Simulation summary

tetragonal ZnCd2S3 in #119 (ε_biax = -1.5% in the (001) plane) was studied in Stillinger-Weber (force field), where its strain energy equals 4.150 meV per atom and its average in-plane normal stress (+ tensile, − compressive) equals -1.962 GPa. monoclinic ZnMnS2 in #8 (ε_biax = +0.75% in the (001) plane) was studied in GGA-PBE, where its largest on-site spin moment equals 4.154 μ_B. tetragonal Mo3Nb3C4 in #99 was studied in r²SCAN, where its ΔEf equals -0.35 eV/atom. A sheet of FeTe was studied in HSEsol, where its largest on-site spin moment equals 2.911 μ_B. In the lab, InAs (F-43m) shows a Poisson's ratio of 0.282 (isotropic average of measured elastic constants), a Knoop hardness of 380 kgf/mm² (25 g load, orientation-dependent), a longitudinal speed of sound of 4.35 km/s and a transverse speed of sound of 2.35 km/s. In the lab, InAs (sphalerite, F-43m) shows a Debye temperature of 249 K (0 K). wurtzite InAs in #186 was studied in SevenNet-0 (machine-learned potential), where its stiffness matrix element C44 equals 15.17 GPa, its Hill-averaged Poisson ratio equals 0.320, its Vickers hardness HV from an empirical formula equals 2.453 GPa, its aggregate compressional wave velocity VP equals 3.400 km s⁻¹, its vt (polycrystal) equals 1.748 km s⁻¹ and its elastic-constant Debye temperature TD equals 188.3 K. trigonal AlGaN2 in #156 was studied in PET-OMAD-S (machine-learned potential), where its volume per atom equals 10.9 Å^3/atom. Within r²SCAN, trigonal Li3CsS2 in #164 (ε_biax = +1% in the (0001) plane) (remark: doubtful) is found to have a lattice parameter c of 6.237 Å. tetragonal TiAl2SrO6 in #123 was studied in GGA-PBE (remark: doubtful: it includes the strain energy of another functional's geometry), where its ΔEf equals -2.70 eV/atom. HfV2O6 in C222 (spins alternating (110) planes) was studied in GGA-PBE, where its average DOS within approximately ±0.2 eV of the Fermi level equals 0.617 states/eV per atom, its largest on-site spin moment equals 0.275 μ_B and its energy relative to the ferromagnetically initialized configuration equals 114.0 meV per V atom. Within GGA-PBEsol, Sr2Cl2BrI in R3m (+2.4% biaxial strain in the (0001) plane) is found to have an electron effective mass m* of 0.34 m_0. Within rev-vdW-DF2, hexagonal GaN in #187 is found to have a stiffness matrix element C33 of 30.03 GPa and a stiffness matrix element C44 of 15.65 GPa. hexagonal La2O3 in #164 (ε_[1-100] = -1%, uniaxial) was studied in GGA-PBE (remark: doubtful), where its electron effective mass m* equals 1.49 m_0. Within EAM (force field), orthorhombic WTi in #65 (ε_biax = +2% in the (010) plane) is found to have a strain energy of 14.63 meV per atom and an average in-plane normal stress (+ tensile, − compressive) of 6.735 GPa. Within PBE+D3(BJ), hexagonal MoNbS4 in #187 (ε_biax = +3% in the (0001) plane) is found to have an a of 3.323 Å, a lattice parameter c of 11.89 Å, a theoretical density of 4.632 g/cm^3, an average nearest-neighbour interatomic distance of 2.457 Å, a minimum first-shell coordination distance d_min of S of 2.441 Å and a first-shell S bond distance (max.) of 2.473 Å. Measurements on unstrained IrO2 (rutile, P42/mnm) find a band gap of 0 eV (metallic, no gap). rutile-type IrO2 (ε_biax = +2% in the (110) plane) was studied in GGA-PBEsol, where its calculated energy band gap equals 0.00 eV. Within GW (G0W0 from PBE), trigonal Mg3SSeTe in #156 is found to have a calculated minimum direct band gap of 2.780 eV. Measurements on InP (cubic, F-43m) find a bulk modulus of 71 GPa. WZ InP was studied in AM05, where its bulk modulus K equals 64 GPa. Within GGA-PBEsol, monoclinic Ge3Sn2SiN8 in #6 (ε_[100] = +2%, uniaxial) is found to have a volume per atom of 13.4 Å^3/atom. cubic Ge3N4 in #220 was studied in GGA-PBEsol, where its electron effective mass m* equals 0.21 m_0. Within AM05, Rb2InScSe4 in I-42m is found to have a lowest zone-center optical phonon frequency (negative if imaginary) of 49.74 cm-1. Measurements on PdRb2Cl4 (P4/mmm) find a = 7.27 Å (tetragonal, X-ray diffraction). tetragonal PdRb2Cl4 in #123 was studied in GGA-PBE, where its a equals 7.337 Å, its lattice parameter c equals 4.438 Å, its theoretical density equals 2.913 g/cm^3, its average nearest-neighbour interatomic distance equals 2.646 Å, its minimum first-shell coordination distance d_min of Pd equals 2.335 Å and its first-shell Pd bond distance (max.) equals 2.335 Å. Within HSE06@PBE, Y2InGaO6 in P-6m2 (+2% uniaxial strain along [1-100]) is found to have a calculated energy band gap of 3.80 eV. MoIrSe2Te2 in P2/m was studied in MACE-MPA-0 (machine-learned potential) (remark: without LO-TO splitting), where its top zone-centre optical mode equals 195 cm-1. trigonal MoWN2 in #156 (ε_biax = +1% in the (10-10) plane) was studied in GGA-PBE, where its volume per atom equals 12.0 Å^3/atom.